Calculated properties

Formula	Symmetry	System	Theory	Remark	Result	experiment
tetragonal intermetallic WPt₃	I4/mmm	under biaxial strain of -0.75% in the (001) plane	GGA-PBE	-	DOS near EF (about ±0.2 eV) 0.685 states/eV per atom; avg. Fermi velocity vF 4.371 10⁵ m/s; E_strain 1.819 meV per atom; mean in-plane stress (negative in compression) -2.747 GPa	-
monoclinic copper bismuth sulfide (Cu₂BiS₃)	P2₁/c	uniaxial [100] strain of +0.75%	PET-OMat-S (machine-learned potential)	-	mean atomic volume 22.2 Å³/atom	-
tetragonal Cl₃I₃Na₂Pb₂	P4̄m2	-	DFT-LDA	-	harmonic mean of the directional hole effective masses 0.501 mₑ	-
hexagonal O₄SiTi	P6₃mc	under biaxial strain of +1% in the (0001) plane	GW (G0W0 from PBEsol)	-	theoretical band gap Eg 7.11 eV	-
tetragonal strontium hafnium bismuth antimonide (SrHfBi₂Sb₄)	P4/mmm	under biaxial strain of +3% in the (001) plane	GGA-PBEsol	doubtful	D(EF) 0.533 states/eV per atom; E_strain 6.034 meV per atom	-
BaSrTi2O6	Pm	at 1.5 GPa	vdW-DF-C09	-	theoretical minimum direct band gap 2.152 eV	BaSrTi2O6 (alloy, Pm-3m): smallest direct gap 3.96 eV (film, optical transmittance)
chalcopyrite CdP₂Si	-	in the CdSiAs₂ lattice	GGA-PBEsol	without LO-TO splitting	highest optical phonon frequency at Γ 399 cm⁻¹	-
PbO	-	sheet	HSE06@PBE	-	theoretical band gap Eg 3.52 eV	-
rock-salt ClNa	-	at a pressure of 3 GPa	GW (G0W0 from PBE)	-	theoretical band gap Eg 8.51 eV	ClNa (Fm-3m) at ambient pressure: band gap 8.6 eV (298 K)
wurtzite ZnSe	P63mc	-	GGA-PBEsol	-	incompressibility 66 GPa	ZnSe (zincblende, F-43m): bulk modulus 62 GPa (ultrasonic)
orthorhombic intermetallic La₂ScTa	Pmm2	-	SCAN	-	DOS near EF (about ±0.2 eV) 1.131 states/eV per atom; avg. Fermi velocity vF 2.706 10⁵ m/s	-
alpha-AuF₆O₂	-	at a pressure of 3 GPa	vdW-DF-C09	-	mean atomic volume 11.4 Å³/atom	AuF6O2 (P-1) at ambient pressure: volume 13.27 Å³/atom (diffraction)
hexagonal lanthanum nickel boride (LaNi₃B₂)	P6/mmm	-	MACE-MPA-0 (machine-learned potential)	-	C44 75.60 GPa; ν (Hill average) 0.296; longitudinal sound speed in the polycrystalline material 6.134 km s⁻¹; speed of sound (shear waves, polycrystal) 3.303 km s⁻¹; Debye temperature from elastic wave velocities 478.9 K	-
monoclinic palladium nickel zinc antimonide (PdNi₂ZnSb₄)	P2/m	under biaxial strain of +3% in the (100) plane	GGA-PBE	-	mean atomic volume 20.6 Å³/atom	-
tetragonal GeHg₂Se₄	I4̄	under biaxial strain of +1% in the (100) plane	r²SCAN	-	theoretical minimum direct band gap 0.776 eV	unstrained GeHg2Se4 (low-temperature tetragonal, I-4): band gap 1.17 eV
rhombohedral indium gallium oxide (In₃GaO₆)	R3	-	PBE0@PBE	-	theoretical minimum direct band gap 3.700 eV	-
orthorhombic GePt₄Si₃	Cmc2₁	under biaxial strain of +0.5% in the (001) plane	GGA-PBE	-	mean atomic volume 15.9 Å³/atom	-
orthorhombic zirconium niobium molybdenum silicide (ZrNbMo₂Si₄)	Pmmm	-	PET-OMat-S (machine-learned potential)	-	mean atomic volume 15.8 Å³/atom	-
tetragonal ruthenium mercury silicide (Ru₂HgSi)	P4/mmm	uniaxial [110] strain of +1.2%	PET-MAD-S 1.6 (machine-learned potential)	-	E_strain 1.364 meV per atom; stress along the uniaxial loading direction (positive for tension) 2.368 GPa	-
cubic O₃Sc₂	Ia3̄	-	GGA-PBE	-	theoretical band gap Eg 3.87 eV	band gap 6.0 eV (cubic)
monoclinic iridium cobalt nickel silicide (IrCoNi₂Si₄)	Pm	under biaxial strain of -1.2% in the (001) plane	SCAN	-	theoretical band gap Eg 0.00 eV	-
SSb₆Te₈	-	ultrathin sheet, ε_biax = +0.8% in plane	GGA-PBEsol	-	E_strain 0.867 meV per atom; average in-plane stress (tensile positive) 0.602 N/m	-
orthorhombic intermetallic Pd₂NiAg₂Cu₇	Pmm2	-	r²SCAN+rVV10	-	DOS near EF (about ±0.4 eV) 0.416 states/eV per atom	-
hexagonal lithium cobalt antimonide (Li₆CoSb₂)	P6̄2m	-	PET-OMat-S (machine-learned potential)	-	incompressibility 32 GPa	-
hexagonal NiTe	-	-	PW91	-	DOS near EF (about ±0.2 eV) 0.633 states/eV per atom; avg. Fermi velocity vF 4.743 10⁵ m/s	-
rhombohedral N₂SiZn	R3m	-	DFT-LDA	-	lowest zone-centre optic mode frequency (negative when imaginary) 162.8 cm⁻¹	-
tetragonal lanthanum iridium silicide (LaIrSi₃)	I4mm	-	LAK	-	DOS near EF (about ±0.2 eV) 0.293 states/eV per atom	-
trigonal NbS₃SeW	P3m1	under biaxial strain of -0.8% in the (0001) plane	GFN1-xTB (tight binding)	-	DOS near EF (about ±0.2 eV) 0.760 states/eV per atom; E_strain 1.122 meV per atom; mean in-plane stress (negative in compression) -1.497 GPa	-
CsBaInP2	P-4m2	-	DFT-LDA	doubtful	DOS near EF (about ±0.2 eV) 0.121 states/eV per atom	-
hexagonal cesium rubidium iron fluoride (Cs₂RbFe₂F₉)	P6₃/mmc	-	PBE+U	-	ΔHf -2.90 eV per atom	-
rhombohedral ClNSr₂	R3̄m	under biaxial strain of -3% in the (0001) plane	PET-MAD-S 1.6 (machine-learned potential)	-	lowest zone-centre optic mode frequency (negative when imaginary) 111.8 cm⁻¹	-
trigonal In₂NP	P3m1	-	RPBE	doubtful: it includes the strain energy of another functional's geometry	ΔHf 0.18 eV per atom	-